Computed values

Within r2SCAN, a (010)-oriented surface of B27 FeB (7.4 Å film) is found to have a magnetic moment of 0.98 μB per atom. A substitutional chlorine impurity at the iodine site (5-fold site) in Cs2Nb2I3Br3 (Amm2) (1 in 9) was studied in PBE (remark: doubtful: it includes the strain energy of another functional's geometry), where its substitution energy equals -0.76 eV. Nb4CrN5 (I4/mmm) was studied in HSE03 (remark: not the ground state), where its calculated band gap equals 0.00 eV. Within HSE06, a substitutional phosphorus impurity at the silicon site (site 3 of 3) in GeSi3 (P-6m2) (16.7% P) is found to have a calculated gap between filled and empty levels of 0.000 eV. A (100)-oriented surface of HfPtGe2 (Pmn21) (7.7 Å film) was studied in r2SCAN, where its density of states within about 0.2 eV of the Fermi level equals 0.609 states/eV per atom. Ga substituting for Si (site 1 of 2) in SnGe2Si3N8 (C2) (1 in 6) was studied in PBEsol, where its substitution energy equals 3.12 eV. A substitutional niobium impurity at the tantalum site in TaMoC2 (P-6m2) (11.1% Nb) was studied in PBEsol, where its density of states within about 0.4 eV of the Fermi level equals 0.512 states/eV per atom. Within PBEsol, ilmenite-type NaNbO3 (R-3) is found to have a lattice constant a of 5.331 Å, a lattice constant c of 15.61 Å, a density of 4.252 g/cm³, a mean distance to the nearest neighbour of 1.986 Å and a mean distance from Na to its 6 nearest neighbours of 2.408 Å. Measurements on it find a = 5.343, c = 15.649 Å (time-of-flight powder neutron diffraction). Measurements on NaNbO3 (lueshite, Pbcm) find a density of 4.44 g/cm³. ScGaAl2O6 (R3) was studied in PBEsol, where its shear modulus (Hill average) equals 109.7 GPa, its Young's modulus (Hill average) equals 280.4 GPa, its highest zone-centre vibration of the computed cell equals 698.0 cm⁻¹, its energy of mixing from ScAlO3 and GaAlO3 in the R3c structure equals 16.66 meV/atom, its Poisson's ratio (Hill average) equals 0.278 and its longitudinal speed of sound in a polycrystal equals 8.777 km/s. Within PBE+D3(BJ), a neutral hydrogen interstitial defect in HfZrSn2S8 (P3m1) (36-atom cell) is found to have a calculated widest gap near the Fermi level of 0.703 eV and a calculated gap between filled and empty levels of 0.000 eV. Within PBE+D3(BJ), neutral arsenic on the nitrogen site in Al3N2As (Imm2) (30-atom cell, from the pure elements) (remark: doubtful: it includes the strain energy of another functional's geometry) is found to have a formation energy of 2.98 eV. Within r2SCAN+rVV10, a nanosheet of PbSnO2 (P21/m) (1 layer) is found to have a calculated band gap of 2.91 eV.